First-principles data

Ni2AuZn (100) surface (Pmmn), 8.5 Å thin film by HSE06 (remark: doubtful: the cells may differ in a second way, such as a distortion that only some of them made, so their differences needn't come from the stated change) => electronic DOS in a window of about ±0.2 eV centered on the Fermi energy 0.515 states/eV per atom
Ag2GaS3 (010) surface (Cc), 17.9 Å thin film by vdW-DF-cx => electronic DOS in a window of about ±0.2 eV centered on the Fermi energy 0.647 states/eV per atom
RhCo (P4/mmm) by PBEsol+SOC => electronic DOS in a window of about ±0.2 eV centered on the Fermi energy 1.786 states/eV per atom, maximum site-projected spin moment 1.654 μ_B, max. abs. orbital moment on a single atom 0.092 μ_B
UPTe (I4/mmm) by HISS => electronic DOS in a window of about ±0.2 eV centered on the Fermi energy 0.217 states/eV per atom, DOS spin polarization near EF 10.86 %, maximum site-projected spin moment 2.105 μ_B; vs experiment: ordered moment 1.44 μB (for U, at liquid helium temperature, by neutron diffraction)